Computed values

HSE03 gives Al₂Si₂O₇ in No. 227 (P = 6 GPa) a calculated bandgap energy of 5.32 eV.
PBEsol+U predicts that SrCaTi₂O₆ in No. 65 ((001) biaxial strain, ε∥ = +2%, ε⊥ = 0) has a calculated bandgap energy of 2.12 eV.
AM05 predicts that GeSi₄C₄Sn in No. 156 has a calculated bandgap energy of 0.00 eV.
HSEsol gives SrZrO3 in Pnma (+1.5% uniaxial strain along [010], other dimensions held) a calculated bandgap energy of 5.24 eV.
PBE0@PBE gives YAlSe₃ in No. 155 ((0001) biaxial strain, ε∥ = -3%, ε⊥ = 0) a calculated bandgap energy of 2.68 eV.
PBE0 predicts that tetragonal perovskite lead(II) titanate has a calculated bandgap energy of 3.62 eV.
GGA-PBE gives Ti4CN3 in Pmmm (+1.5% biaxial strain in the (001) plane) a calculated bandgap energy of 0.00 eV.
RPBE predicts that NaCl-type indium monoarsenide has a calculated bandgap energy of 0.00 eV. Experiment gives InAs (F-43m) a band gap of 0.36 eV.
GW (G0W0@PBE) predicts that WMoSeTe₃ in No. 156 (+2.25% [11-20]/[1-100] shear strain) (remark: doubtful) has a calculated bandgap energy of 0.98 eV.
HSE predicts that a sheet of SnPtS2Se2 (+2.4% biaxial strain in its plane) (remark: doubtful: the k-points may have missed a band edge, or a crossing of bands) has a calculated bandgap energy of 1.67 eV.
HSE03 predicts that rutile titanium(IV) oxide in No. 136 ((001) biaxial strain, ε∥ = +2.4%, ε⊥ = 0) has a calculated bandgap energy of 3.08 eV. As measured, unstrained TiO2 (rutile, P42/mnm) has a band gap of 3.0 eV (bulk).
rVV10 gives TeMoO₆ in No. 11 a calculated bandgap energy of 0.00 eV.
HSE06@PBE predicts that TlBiS₂ (thallium bismuth disulfide) in No. 166 (+0.75% (0001) biaxial strain) has a calculated bandgap energy of 0.87 eV. In experiments on unstrained TlBiS2 (R-3m), the band gap is 0.4 eV.
PBE0 predicts that PbZrO₂Se in No. 123 (P = 3 GPa) has a calculated bandgap energy of 2.12 eV.
HSE06@PBE gives CdHgBr₂I₂ in No. 115 (-3% (001) biaxial strain) a calculated bandgap energy of 2.10 eV.
HSE06@PBE predicts that cubic lead hafnium oxide in No. 221 (P = 6 GPa) has a calculated bandgap energy of 3.52 eV. Experimentally, PbHfO3 (perovskite, Pbam) at ambient pressure has a band gap of 3.4 eV (optical measurement).